How well do first-principles methods describe 8H-ZnS (P63mc)?

Lattice constant c. Calculations give 24.91 Å with r2SCAN meta-GGA, 24.77 Å with DFT (PBEsol), 25.16 Å with DFT (PBE) and 25.07 Å with HSE06 hybrid DFT. In the lab it is 24.96 Å (8H).

Lattice constant a. Calculations give 3.836 Å with HSE06 hybrid DFT, 3.809 Å with r2SCAN meta-GGA, 3.788 Å with DFT (PBEsol) and 3.848 Å with DFT (PBE). Experiment gives 3.82 Å (8H).

Band gap. Calculations give 2.71 eV with r2SCAN+rVV10, 3.39 eV with HSE06 hybrid DFT, 2.10 eV with DFT (PBEsol), 3.93 eV with DD-r2SCANH with spin-orbit coupling, 4.17 eV with PBE0@PBE, 2.72 eV with r2SCAN meta-GGA, 2.08 eV with DFT-LDA, 2.03 eV with DFT (PBE), 3.91 eV with HISS+SOC, 3.75 eV with mBJ, 3.03 eV with LAK, 3.65 eV with GW (G0W0 from r2SCAN), 3.95 eV with evGW@r2SCAN and 2.42 eV with PBEsol+D3. In the lab it is 3.83 eV (8H).

Volume. Calculations give 20.25 Å³/atom with SevenNet-0 (machine-learned potential), 19.76 Å³/atom with vdW-DF-C09, 19.5 Å³/atom with MACE-MPA-0+D3(BJ) (machine-learned potential), 20.44 Å³/atom with optPBE-vdW, 19.57 Å³/atom with r2SCAN meta-GGA, 20.34 Å³/atom with LAK, 19.96 Å³/atom with HSE06 hybrid DFT, 19.58 Å³/atom with HISS, 18.95 Å³/atom with DFT-LDA, 19.24 Å³/atom with DFT (PBEsol), 19.35 Å³/atom with r2SCAN+D4, 19.27 Å³/atom with PET-MAD-S 1.6+D3(BJ) (machine-learned potential), 19.35 Å³/atom with r2SCAN+rVV10 and 20.19 Å³/atom with DFT (PBE). Experiment gives 19.71 Å³/atom (8-layer polytype, diffraction).